Crystal & Symmetry & Functional & V/N [Å3/atom] & measured \\
\hline
Re2C & #194 & PBE+D3 & 11.5 & - \\
gadolinium calcium oxoborate & #8 & BEEF-vdW & 13.0 & volume = 12.49 Å³/atom (diffraction) \\
LiBO2 & P21/c & DFT (r2SCAN) & 9.2 & volume = 9.26 Å³/atom (diffraction) \\
Heusler Ru2HfSn & Fm-3m & PET-MAD (a learned potential that was trained on r2SCAN), at its own relaxed structure and not DFT's & 16.3 & - \\